Simulation summary

Q: What does r2SCAN meta-GGA give for trigonal Zr2C (dizirconium carbide) [P-31m, trigonal]?
A: The atomic volume is 17.0 Å3/atom.

Q: What does r2SCAN meta-GGA give for Rb6OTe2 [Fm-3m]?
A: The atomic volume is 37.9 Å3/atom.

Task: estimate the PET-MAD-S 1.6 (machine-learned potential) result for chalcopyrite copper aluminum sulfide [I-42d, tetragonal] (at 2 GPa).
Answer: atomic volume 17.9 Å3/atom
In experiments on CuAlS2 (I-42d) at ambient pressure, the volume is 18.57 Å³/atom (diffraction).

Task: estimate the DFT (PBEsol) result for HfNb3V2N6 [P3m1].
Answer: atomic volume 9.9 Å3/atom

Task: estimate the DFT-LDA result for cubic PtV6Si [Pm-3, cubic].
Answer: atomic volume 12.7 Å3/atom

Task: estimate the MACE-MPA-0 (machine-learned potential) result for tetragonal Zn2Ni3CoSc6 [I4mm, tetragonal].
Answer: atomic volume 16.7 Å3/atom

Task: estimate the r2SCAN meta-GGA result for monoclinic Pt2CdSi2 [C2/m, monoclinic].
Answer: atomic volume 16.9 Å3/atom

Task: estimate the DFT (PBEsol) result for trigonal BiCaAsO6 [P312, trigonal].
Answer: atomic volume 13.2 Å3/atom

Task: estimate the r2SCAN meta-GGA result for rhombohedral In4ZnP4S [R3m, rhombohedral].
Answer: atomic volume 24.7 Å3/atom

Q: What does HSE06 hybrid DFT give for OsSi2 [P4/mmm]?
A: The atomic volume is 14.5 Å3/atom.

Task: estimate the rVV10 result for trigonal Sc2Sn2Se5 [P-3m1, trigonal].
Answer: atomic volume 26.6 Å3/atom

Q: What does MS-PBEl give for delafossite cuprous aluminate [R-3m, rhombohedral]?
A: The atomic volume is 10.1 Å3/atom.
In the lab, it shows a volume of 10.04 Å³/atom (diffraction).

Q: What does BLYP+D3(BJ) give for CdIn2TeSSe2 [P1]?
A: The atomic volume is 29.4 Å3/atom.

Task: estimate the DFT (PBEsol) result for NaSrCaInBr6 [R3].
Answer: atomic volume 33.9 Å3/atom

Task: estimate the PET-MAD-S 1.6 (machine-learned potential) result for trigonal Ir2HfSc2 [P-3m1, trigonal] (+0.75% uniaxial strain along [11-20]).
Answer: atomic volume 19.9 Å3/atom

Q: What does PBE0 give for monoclinic ordered In0.25Ga0.25Al0.5N [C2/m, monoclinic] (at 12 GPa)?
A: The atomic volume is 9.2 Å3/atom.